DFT results

1. (11-20) As1 Ca2 Cu2 Sb1 surface in P-6m2, 4.3 Å thick film: DFT-r2SCAN calculated energy band gap 1.14 eV
2. Ni3In in P63/mmc, (10-10) surface, 4.6 Å film: DFT-HSE06 calculated energy band gap 0.00 eV [experiment: bulk Ni3In (P63/mmc): band gap = 0 eV (a metal, no gap)]